First-principles data

crystal	symmetry	case	theory	remark	result	lab value
AlIn4N2Sb3	#8	-	DFT-PBE	-	length of lattice vector a 7.142 Å; length of lattice vector b 4.125 Å; unit cell dimension c 17.98 Å	-
Ba2F2BrCl	P4mm	Se substituting for Cl, 1 in 4	PBE0@PBE	-	calculated largest spacing between adjacent energy levels near the Fermi level 3.464 eV; calculated E_LUMO − E_HOMO 2.266 eV; M_tot per cell 1 Bohr magnetons; largest atomic spin magnetic moment 0.343 Bohr magnetons	-
Al3Ba3Si2Ge	#155	-	revPBE+D3(BJ)	doubtful: it includes the strain energy of another functional's geometry	E_mix (ref. BaAlGe and BaAlSi, both P-6m2) -0.552 meV/atom	-
SnMo3S8	#187	neutral sulfur vacancy defect (VS) (site 1 of 4), 36-atom cell, chemical potentials of the pure elements	rev-vdW-DF2	-	defect formation energy 3.48 eV	-
Ga2In3PAs4(11-20)	#160	8.4 Å thick	DFT-PBE	-	calculated minimum direct band gap 0.970 eV	-
AlGaN2	#160	-	DFT (LDA)	-	V/N 10.7 Å3/atom	-
antifluorite dilithium selenide(111)	#225	13.7 Å thick	DFT-r2SCAN	-	ionisation energy 4.78 eV	-
TiSiN2O	#9	oxygen-site chlorine (ClO), 25% Cl doping	DFT-PBEsol	-	M_tot per cell 1 Bohr magnetons; largest atomic spin magnetic moment 0.316 Bohr magnetons	-
Zn2CdMgS4	#156	neutral cadmium vacancy defect (VCd), supercell size: 32 atoms	DFT-PBE	doubtful	M_tot per cell 0.404 Bohr magnetons; largest atomic spin magnetic moment 0.084 Bohr magnetons	-
AlGa3P3As(010)	#8	7.9 Å thick	HSE06@PBE	-	electron affinity 3.84 eV	-
AlGaTe2	-	2D sheet	HSE06@PBE	doubtful	ionisation energy 5.50 eV	-
BiSbSTe2(010)	#6	10.5 Å thick	DFT (LDA)	-	calculated minimum direct band gap 0.486 eV	-
ZrHfSi2O8	#82	neutral hafnium-on-silicon antisite defect (HfSi) (site 2 of 2), 24-atom cell, chemical potentials of the pure elements	DFT-r2SCAN	doubtful: it includes the strain energy of another functional's geometry	defect formation energy -1.73 eV	-
AlRhTh(10-10)	#189	18.4 Å thick	DFT-r2SCAN	-	calculated VBM–CBM gap 0.00 eV	-
MgBeO2	Cm	-	DFT-r2SCAN	doubtful: it includes the strain energy of another functional's geometry	formation energy from the elements -2.81 eV/atom	-
C (carbon)	#166	2D sheet, 5-layer	optB88-vdW	-	workfunction 4.47 eV	C (graphene monolayer on H-terminated SiC, P63/mmc): work function 4.79 eV (monolayer, film, frequency-modulated Kelvin probe force microscopy)
Rb2SnF6	P-3m1	(10-10) surface, 10.7 Å film	DFT-PBEsol	doubtful: it includes the strain energy of another functional's geometry	E_surf 0.23 J m⁻²	-
Cu3Co(001)	#15	3.5 Å thick	MEAM (force field)	-	E_surf 1.46 J m⁻²	-
zinc-blende SiGe(110)	-	9.8 Å thick hydrogen-passivated film	DFT-PBE	-	electron affinity 3.44 eV	-
GeSiO4	Cmmm	(010) surface, 6.1 Å film	DFT-PBEsol	-	calculated minimum direct band gap 2.544 eV	-
AlZr3	-	(0001)-cut slab, ~10 Å thick, outermost Zr replaced by Nb	DFT-PBEsol	-	D(E) averaged from about 0.2 eV below to about 0.2 eV above EF 1.124 states/eV per atom	-
Cs2ZrF6 (caesium hexafluorozirconate)	#164	(10-10)-oriented surface, 21.4 Å thick	DFT (LDA)	-	avg. NN distance rNN 2.199 Å; separation of the film's two opposite outermost atomic planes 19.43 Å; smallest interatomic separation 1.965 Å	-
Ga4Te2SeS	#156	neutral sulfur vacancy defect (VS), 32-atom cell, chemical potentials of the pure elements	PET-OMat-S+D3(BJ) (machine-learned potential)	-	defect formation energy 3.17 eV	-
Ag3Sb	Pmmn	(100) surface, 7.2 Å film	PET-OMat-S (machine-learned potential)	-	E_surf 0.45 J m⁻²	-